Computed values

* BaAl2C2 (Amm2): HSE06 theoretical smallest direct gap 1.27 eV, theoretical band gap including spin-orbit coupling 1.27 eV
* Li2MoO4 (R-3): HSE06 theoretical smallest direct gap 6.18 eV, theoretical band gap including spin-orbit coupling 6.12 eV, mass per unit volume 3.04 g/cm³, E_compound − E_competing phases -78 meV per atom; vs observed: density 3.03 g/cm³ (single crystal)
* LiCu2BeAlTe4 (Pnma): HSE06 theoretical smallest direct gap 1.51 eV
* Al3BN4 (Pmn2_1): HSE06 theoretical smallest direct gap 6.04 eV
* Na2IrN (P3_121): r2SCANh theoretical smallest direct gap 1.96 eV, theoretical band gap including spin-orbit coupling 1.62 eV, mass per unit volume 6.70 g/cm³, E_compound − E_competing phases 65 meV per atom
* Ca5La6PdGa18O6S36 (P1): HSE06 theoretical smallest direct gap 2.46 eV, theoretical band gap including spin-orbit coupling 2.45 eV, mass per unit volume 3.82 g/cm³, E_compound − E_competing phases 12 meV per atom
* MnInCrS4 (Imma): HSE06 theoretical smallest direct gap 2.25 eV, theoretical band gap including spin-orbit coupling 2.24 eV
* HgBeTe2 (I-42d): HSE06 theoretical smallest direct gap 1.90 eV
* MgSc8(SH)6Se2S8 (C2): HSE06 theoretical smallest direct gap 2.77 eV, theoretical band gap including spin-orbit coupling 2.71 eV
* ordered In0.75Al0.25P (P-43m): HSE06 theoretical smallest direct gap 2.07 eV; vs observed: In0.75Al0.25P (alloy, P63mc): band gap 2.05 eV (nanostructure, 300 K, cathodoluminescence)
* half-Heusler ZrIrAs (F-43m): HSE06 theoretical smallest direct gap 1.07 eV, theoretical band gap including spin-orbit coupling 0.88 eV
* LiZn2InSeS3 (Pmn2_1): HSE06 theoretical smallest direct gap 3.03 eV